Calculated properties

RuCuAl6 (space group Fm-3m) by r2SCAN meta-GGA → average volume per atom 14.3 Å^3/atom
Cu3SbS4 (space group P-43m), +2.4% uniaxial strain along [111] by PET-OMat-S (machine-learned potential) → average volume per atom 20.0 Å^3/atom; vs measured: unstrained Cu3SbS4 (I-42m): volume 19.49 Å³/atom (diffraction)
Y2Cu2In (space group Immm, orthorhombic) by DFT (PBEsol) → resistivity ρ at 300 K 38.4 μΩ·cm
ScGaAl2N4 (space group Pmm2, orthorhombic), ε_biax = +2% in the (001) plane by r2SCAN meta-GGA → lowest zone-center optical phonon frequency (negative if imaginary) 167.1 cm⁻¹, direction-averaged optical dielectric constant 5.211, orientationally averaged refractive index in the long-wavelength limit 2.283
alpha-V2O5 (space group Pmmn) by PET-MAD-S 1.6+D3(BJ) (machine-learned potential) → lowest zone-center optical phonon frequency (negative if imaginary) 63.75 cm⁻¹
BaZrAsPO8 (space group Cm, monoclinic), ε_biax = -1.6% in the (001) plane by EV93 → direction-averaged optical dielectric constant 3.090, orientationally averaged refractive index in the long-wavelength limit 1.758
zinc-blende ZnS, ε_biax = +2% in the (110) plane by PBEsol on HSE06 bands+SOC → isotropic average of the electron mobility at room temperature 401.5 cm2/V·s, electron mobility (strain-plane average, 300 K) 409.5 cm2/V·s, 300 K electron mobility, perpendicular to the plane of strain 385.6 cm2/V·s, hole mobility μ_h at room temperature (averaged over directions) 61.43 cm2/V·s, average hole mobility in the strained plane at room temperature 31.30 cm2/V·s, out-of-plane hole mobility at room temperature (normal to the strain plane) 121.7 cm2/V·s; vs measured: ZnS (cubic, -43m, F-43m): electron mobility 165 cm²/(V s) (300 K, undoped); unstrained ZnS (β, zincblende, F-43m): hole mobility 10 cm²/(V s)
VNb4 (space group R-3m) by vdW-DF → density of states N(E) averaged over approximately E_F ± 0.2 eV 1.672 states/eV per atom
Ni2HfGe2 (space group I4/mmm, tetragonal) by DFT (PBEsol) → elastic tensor component C33 255.6 GPa, elastic tensor component C44 66.50 GPa, Drude plasma energy ħω_p averaged over directions 5.076 eV, intraband plasma energy for polarisation parallel to the basal plane 4.402 eV, intraband plasma energy for polarisation parallel to the c axis 6.208 eV, direction-averaged resistivity scaling figure of merit (ρ_0λ) 10.46 10⁻¹⁶ Ω m²
BeCdGe2As4 (space group I-4, tetragonal) by r2SCAN meta-GGA (remark: without LO-TO splitting) → highest Γ-point phonon frequency 470 cm⁻¹
TaV3CN3 (space group P4mm, tetragonal) by r2SCAN meta-GGA → density 8.619 g cm⁻³, average distance from each atom to its closest neighbor 2.035 Å, lattice parameter a 2.972 Å, c lattice constant 8.461 Å, ⟨d_NN⟩ (V site, 6-fold coordination) 2.102 Å
Ca3Cu2Zn2P4 (space group P-3m1, trigonal) by r2SCAN+SOC → average volume per atom 18.6 Å^3/atom; vs measured: volume 18.71 Å³/atom (diffraction)
ZnHfN2 (space group I41/amd) by DFT (PBEsol) → E_f -1.07 eV per atom
CsBeAs (space group P63/mmc, hexagonal) by r2SCAN meta-GGA (remark: doubtful) → direction-averaged optical dielectric constant 6.774, orientationally averaged refractive index in the long-wavelength limit 2.603
Cu2TeBr6 (space group R-3, rhombohedral), -2.4% [1-100] uniaxial strain by M05 → calculated direct band gap 3.633 eV
CuAuGa2S4 (space group I-4, tetragonal) by r2SCAN meta-GGA → density 5.528 g cm⁻³, average distance from each atom to its closest neighbor 2.319 Å, lattice parameter a 5.468 Å, c lattice constant 10.61 Å, ⟨d_NN⟩ (Ga site, 4-fold coordination) 2.297 Å